Calculated properties

[N12] Ag₂CaSrAsP (space group P3̄m1), +3% biaxial strain parallel to (0001): calculated band gap E_g = 0.00 eV
[GW (G0W0@r²SCAN)] CdSnPb₂Te₄ (space group R3m), R3m atomic arrangement with 30% mixed pairs: calculated band gap E_g = 0.34 eV
[r2SCAN] AlGaMgSe₂TeS (space group P1): calculated band gap E_g = 2.43 eV
[DD-r²SCANH] Ge₃Si₃N₈ (space group R3), +1.5% (0001) biaxial strain, out-of-plane dimension fixed: calculated band gap E_g = 4.72 eV
[HSE06] AlIn₇Sb₈ (space group Amm2): calculated band gap E_g = 0.51 eV
[HSE06] Y₄In₃BN₈ (space group P3m1), lattice parameters set to Ga₃Y₄BN₈ values: calculated band gap E_g = 1.43 eV
[GW (G0W0@r²SCAN)] InSc3N4 (space group R3m), +3.6% biaxial strain in the (0001) plane, other dimensions held: calculated band gap E_g = 2.38 eV
[B3PW91] TeOBr₄ (space group I4/m): calculated band gap E_g = 1.31 eV
[r2SCAN] In7GaSe4S4 (space group P3m1): calculated band gap E_g = 1.04 eV
[r2SCAN] Al₂In₃PSb₄ (space group C2), +3% biaxial strain parallel to (001): calculated band gap E_g = 0.48 eV
[PBEsol0] ferroelectric LiTaO3 (space group R3c), +3.38% shear strain between [0001] and [11-20]: calculated band gap E_g = 5.98 eV; vs experimental value: unstrained LiTaO3 (R3c): band gap = 4.8 eV (powder, UV-vis diffuse reflectance)
[PBEsol] Mo₂NbHfN₄ (space group P3̄m1), P3̄m1 atomic arrangement with 33% mixed pairs: calculated band gap E_g = 0.00 eV
[HSE06] Ag₃K₃SbAs (space group R3m), at p = 4.5 GPa: calculated band gap E_g = 1.55 eV
[r²SCAN+D3(BJ)] TaZrHfS₆ (space group R3): calculated band gap E_g = 0.00 eV
[HSE06] AlNaTe₂ (space group P3̄m1): calculated band gap E_g = 1.27 eV
[HSEsol] C₄H₆O₂ (space group Fdd2), at p = 4 GPa: calculated band gap E_g = 6.05 eV
[N12-SX] CdAg₇ (space group Fm3̄m): calculated band gap E_g = 0.00 eV
[r²SCAN+D3(BJ)] C₆Al₂Cl₁₀N₂S₄ (space group P1̄), at p = 2 GPa: calculated band gap E_g = 0.95 eV
[vdW-DF-C09] Ga₆InSb₅As₂ (space group R3m): calculated band gap E_g = 0.00 eV
[r2SCAN] InBr (space group Pm3̄m): calculated band gap E_g = 1.32 eV; vs experimental value: InBr (Cmcm): band gap = 2.13 eV (an indirect exciton gap, at 2 K, by wavelength-modulated absorption, on a single crystal)
[r2SCAN] HfCdN₂ (space group I4₁/amd): calculated band gap E_g = 1.02 eV
[r²SCAN+SOC] Ga₂PdPt₃Y₂ (space group P3m1): calculated band gap E_g = 0.00 eV
[GW (G0W0@r²SCAN)] K₂TeBrCl₅ (space group I4mm), ε = +2.4% along [100], all other strain components zero: calculated band gap E_g = 4.03 eV
[GW (G0W0@HSE06)] N (space group R3̄c) (remark: doubtful: the pseudopotential, basis or grid may have caused an error): calculated band gap E_g = 14.11 eV; vs experimental value: N2 (Pa-3): optical gap = 8.5 eV (film, 6 K, VUV absorption)
[HISS] Cu₃Ag₅ (space group P2/m), -0.8% biaxial strain parallel to (001): calculated band gap E_g = 0.00 eV
[HSE06] Zn₃MgEu₄Ge₄ (space group Imm2): calculated band gap E_g = 0.00 eV
[HSE06] Co₃Fe (space group P4/mmm) (remark: not the ground state): calculated band gap E_g = 0.00 eV
[r2SCAN] Cd₂Mg₂Cs₄Sb₃As (space group Fmm2): calculated band gap E_g = 0.61 eV
[HSE06] VMnInF₆ (space group P312), -1.2% strain applied along the [112̄0] axis: calculated band gap E_g = 3.09 eV
[N12-SX] HgMgSi₂As₄ (space group Aem2): calculated band gap E_g = 0.83 eV
[HSE06+D3(BJ)] C₂₀H₁₇N₃O₃ (space group P1), at p = 0.5 GPa: calculated band gap E_g = 4.22 eV
[v2-sregTM] Hf₃B₄ (space group Immm), at p = 15 GPa: calculated band gap E_g = 0.00 eV